Calculated properties

## Zn$_{2}$MgO$_{3}$ (space group Imm2), (010) slab, 14.5 Å slab
HSE06@PBE results
calculated smallest direct gap: 3.393 eV
measured: Zn2MgO3 (alloy, P63mc): band gap 3.99 eV (film, optical transmission)

## Ge$_{2}$NI (space group Pmn2$_{1}$), 2D slab, 1 layer thick
HSE06@PBE results
calculated smallest direct gap: 1.476 eV

## MoCaO$_{4}$, (001) slab, approximately 8 Å thick, with Se on the outermost O sites
DFT (r2SCAN) results
calculated smallest direct gap: 1.162 eV

## HgCd$_{2}$SeTe$_{2}$ (space group P3m1), (11$\bar{2}$0) slab, 6.8 Å slab
hybrid DFT (HSE06) results
calculated smallest direct gap: 1.817 eV

## GaAl$_{2}$InSe$_{6}$ (space group Cm), 2D slab, thickness of 2 layers
DFT-LDA results
calculated smallest direct gap: 0.365 eV

## CdCl$_{2}$ (space group R$\bar{3}$m), 2D slab, thickness of 2 layers
PBE+D3(BJ) results
calculated smallest direct gap: 3.723 eV
measured: bulk CdCl2 (R-3m): band gap 6.4 eV (single crystal, near-normal-incidence reflectance)

## GeBiSbTe4 (space group R3m), sheet, 2 layers
HSEsol results
calculated smallest direct gap: 0.746 eV
measured: bulk GeBiSbTe4 (trigonal, R-3m): band gap 0.2 eV

## BiSbSTe$_{2}$ (space group R3m), 2D slab, 1 layer thick
DFT-LDA results
calculated smallest direct gap: 1.071 eV